Formula	Space group	observed	Functional	Remark	E_form [eV/atom]
AgTlTe	P-6m2, #187	AgTlTe (Pnma): formation enthalpy -62.8 kJ/mol (298 K, EMF)	PET-OMat-S (machine-learned potential)	-	-0.22
Hf2ZrSnS8	C2/m, #12	-	HSE06 hybrid DFT	doubtful: it includes the strain energy of another functional's geometry	-1.37
Sc2N	R-3m	-	HSE06 hybrid DFT	-	-1.38
MoGeSi	I4mm, #107	-	DFT-LDA	-	-0.39
NbRu3B	Pm-3m, #221	-	HSE06 hybrid DFT	-	-0.42
Fe2Co3Pd	P4mm	-	r2SCAN meta-GGA	-	-0.05
TaRuPtCu	Pmmm, #47	-	MACE-MPA-0 (machine-learned potential)	-	-0.37
MgCd4Hg3Se8	P3m1, #156	-	GGA-PBEsol	-	-0.51
Mg4AsPN6	Cm, #8	-	vdW-DF-cx	doubtful: it includes the strain energy of another functional's geometry	-0.91
Hf4InPtN2	P-6m2, #187	-	GGA-PBEsol	-	-1.22
InGaAlPTe3	Cm, #8	-	DFT-LDA	-	-0.34
HfPtCuSi2	I-4m2, #119	-	AM05	-	-0.72